We ran r2SCAN+D3(BJ) on Ca$_2$PbI$_6$ (calcium lead iodide) (space group No. 162) and found that its average volume per atom is 41.5 A^3/atom.
When L12 Mn3Ge (space group Pm-3m) (+0.8% biaxial strain in the (111) plane) is calculated with GAM, the average volume per atom is 15.1 A^3/atom.
We ran PBEsol on InGaPAs (space group Cm) and found that its average volume per atom is 24.0 A^3/atom.
We ran HSE06 on MgBe$_2$Zn$_2$S$_5$ (magnesium beryllium zinc sulfide) (space group No. 160) (ε$_{biax}$ = -2% in the (10$\bar{1}$0) plane) and found that its average volume per atom is 17.7 A^3/atom.
We ran PET-OMat-S (machine-learned potential) on B2 NiMn (ε_[001] = +1%, uniaxial) and found that its average volume per atom is 12.4 A^3/atom. As measured, unstrained NiMn (Pm-3m) has a volume of 13.23 Å³/atom (diffraction).
When MnIr$_2$Sn intermetallic (space group No. 225) is calculated with MS-PBEl, the average volume per atom is 15.4 A^3/atom.
We ran PBEsol on LiBaCa$_3$B$_3$N$_6$ (space group No. 166) and found that its average volume per atom is 13.2 A^3/atom.
When Ba$_6$Zn$_2$GaIn$_3$ intermetallic (space group No. 71) is calculated with r2SCAN, the average volume per atom is 36.7 A^3/atom.
When Ti10ON (space group P-1) is calculated with PBEsol, the average volume per atom is 14.5 A^3/atom.
When In3B2N5 (space group C2/m) is calculated with r2SCAN, the average volume per atom is 11.9 A^3/atom.
When Mg4ZnTe5 (space group R-3m) is calculated with PBEsol, the average volume per atom is 25.2 A^3/atom.
We ran HSE06 on SrPtO$_3$ (strontium platinum oxide) (space group No. 194) and found that its average volume per atom is 14.0 A^3/atom.